First-principles data

According to HSEsol, Ho3YN4 (Pm-3m, No. 221) has a calculated bandgap energy of 0.49 eV.

According to r2SCAN, a neutral Mo vacancy in alpha-MoB2 (P6/mmm) (24-atom cell, B-rich) has a ΔE_f of -0.90 eV.

At the PBEsol level, monoclinic lanthanum tantalate(001) (7.6 Å film) shows a surface formation energy of 0.92 J m⁻².

At the PBEsol level, alpha-aluminum oxide(0001) (R-3c, No. 167) (8.7 Å film) (remark: doubtful: it includes the strain energy of another functional's geometry) shows a surface formation energy of 1.97 J m⁻². Experiment gives Al2O3 (R-3c) a mean surface energy of 1 J/m² (from equilibrium with liquid nickel, sessile drop).

At the PBE level, VTa2CN2(010) (Amm2, No. 38) (4.5 Å film) shows a near-Fermi-level density of states (DOS, window half-width ≈ 0.2 eV) of 0.831 states/eV per atom.

At the PBEsol level, a neutral interstitial N atom in Mo2WC3 (P-6m2, No. 187) (24-atom cell) shows a greatest distance moved by any host atom of 0.620 Å.

At the PBE+D3(BJ) level, a two-dimensional (2D) nanosheet of ordered GaTe0.5Se0.5 (R3m, No. 160) (2 layers) shows an average nearest-neighbor distance ⟨d_NN⟩ of 2.512 Å, a vertical height h between the lowest and highest atoms of 13.00 Å and an average spacing between adjacent layers of 8.115 Å.

At the PBE+D3(BJ) level, TiSSe (P3m1, No. 156) shows a mean atomic volume of 19.3 A^3/atom.

At the r2SCAN+D4 level, β-cristobalite silicon dioxide(110) (I-42d, No. 122) (10.6 Å film) shows a VBM depth below vacuum of 8.45 eV. When SiO2 (amorphous) is measured, the ionisation energy is 9.4 eV.

According to MACE-MPA-0 (machine-learned potential), Zn2SiGeN4 (Pc) has an E_f of -0.55 eV per atom.

According to r2SCAN, MnP-type platinum silicide(010) (9.0 Å film) has a WF of 5.02 eV. Experiment gives PtSi (Pnma) a work function of 5.4 eV (approximate mid-value of reported values).

According to PBE, a neutral missing O atom (3-fold site) in ZrLi2TeO6 (R3, No. 146) (40-atom cell, from the pure elements) (remark: doubtful) has a ΔE_f of 2.82 eV.

At the PBE level, diiron silicide(10-10) (P-3m1, No. 164) (10.2 Å film) shows a surface formation energy of 2.14 J m⁻².

At the LAK level, a neutral missing Ge atom (4-fold site) in Ge2SiN4 (Imma, No. 74) (28-atom cell) shows a total spin moment per cell of 0.037 μ_B and a largest single-site spin moment (m_max) of 0.090 μ_B.

At the SevenNet-l3i5 (machine-learned potential) level, AlBAs2(11-20) (R3m, No. 160) (5.5 Å film) shows a surface formation energy of 0.39 J m⁻².

According to MACE-MPA-0 (machine-learned potential), ordered Mg0.2Cd0.8Se (I-4m2, No. 119) has a shear modulus (VRH average) of 13.56 GPa, an isotropic Young's modulus in the Voigt–Reuss–Hill (VRH) scheme of 36.55 GPa, an elastic constant C11 of 62.88 GPa, an elastic constant C12 of 22.28 GPa, an elastic constant C13 of 35.05 GPa and an elastic constant C33 of 49.49 GPa.

According to r2SCAN, WTaN2(11-20) (P3m1, No. 156) (9.1 Å film) has a WF of 4.15 eV.

At the PBE+D3(BJ) level, rubidium fluoride(001) (Fm-3m, No. 225) (13.7 Å film) shows a calculated smallest valence-to-conduction band gap at the same k-point of 4.909 eV. When bulk RbF (Fm-3m) is measured, the band gap is 10.3 eV.

According to LDA, SnRh (P213, No. 198) (remark: doubtful) has a near-Fermi-level density of states (DOS, window half-width ≈ 0.2 eV) of 0.233 states/eV per atom.

At the PET-OMat-S (machine-learned potential) level, ZnSiCS (R3m, No. 160) (remark: without LO-TO splitting) shows a highest Γ-point phonon frequency of 664 cm-1.

According to LDA, the (110) surface of B2 FeCo (Pm-3m) (8.0 Å film) has a near-Fermi-level density of states (DOS, window half-width ≈ 0.2 eV) of 0.692 states/eV per atom, a DOS spin polarization near E_F of -62.96 % and a largest single-site spin moment (m_max) of 2.984 μ_B.

According to PBE, the (10-11) surface of MgAl4 (R-3m) (5.0 Å film) has a surface formation energy of 0.80 J m⁻².

According to PBE+D3(BJ), P at the Se position (site 2 of 3) in SnSSe (P3m1, No. 156) (1 in 12) has a length of lattice vector a of 3.734 Å, a c-axis length of 17.95 Å, a ⟨d_NN⟩ (dopant site, 3-fold coordination) of 2.612 Å and a relative change in mean atomic volume of -0.609 %.

According to PBE, the (10-10) surface of YRe2 (P63/mmc) (4.7 Å film) has an average nearest-neighbor distance ⟨d_NN⟩ of 2.640 Å, a geometric slab thickness excluding atomic radii of 3.357 Å and a shortest nearest-neighbor distance of 2.332 Å.